Computed values

Task: estimate the PET-MAD-S 1.6 (machine-learned potential) result for copper aluminum diselenide [#84].
Answer: volume per atom 26.0 Å^3/atom
Measurements on CuAlSe2 (I-42d) find a volume of 21.54 Å³/atom (diffraction).

Task: estimate the rMS-RPBEl result for Y3N2 [C2/m].
Answer: volume per atom 18.6 Å^3/atom

Task: estimate the DFT (r2SCAN) result for CaO3 [#41] (+1.5% biaxial strain parallel to (001)).
Answer: volume per atom 12.2 Å^3/atom

Task: estimate the DFT (r2SCAN) result for LiSrZnF6 [#149] (+1.5% biaxial strain parallel to (0001)).
Answer: volume per atom 13.5 Å^3/atom

Q: What does DFT (r2SCAN) give for Mg4SnSiO8 [#156]?
A: The volume per atom is 11.3 Å^3/atom.

Q: What does DFT (r2SCAN) give for WMnCrAl [F-43m]?
A: The volume per atom is 13.1 Å^3/atom.

Q: What does hybrid DFT (HSE06) give for CsCdSb [P63/mmc]?
A: The volume per atom is 41.1 Å^3/atom.

Q: What does DFT-PBEsol give for SnTaGe2 [#156]?
A: The volume per atom is 23.1 Å^3/atom.

Task: estimate the DFT-PBEsol result for Cs3RbAu2P2 [#6].
Answer: volume per atom 32.6 Å^3/atom

Task: estimate the DFT-PBEsol result for MnFePtGa [F-43m].
Answer: volume per atom 12.8 Å^3/atom

Task: estimate the DFT (r2SCAN) result for CsNaMoCl6 [#149].
Answer: volume per atom 34.2 Å^3/atom

Q: What does hybrid DFT (HSE06) give for ordered Ga0.5In0.5As [#166]?
A: The volume per atom is 20.8 Å^3/atom.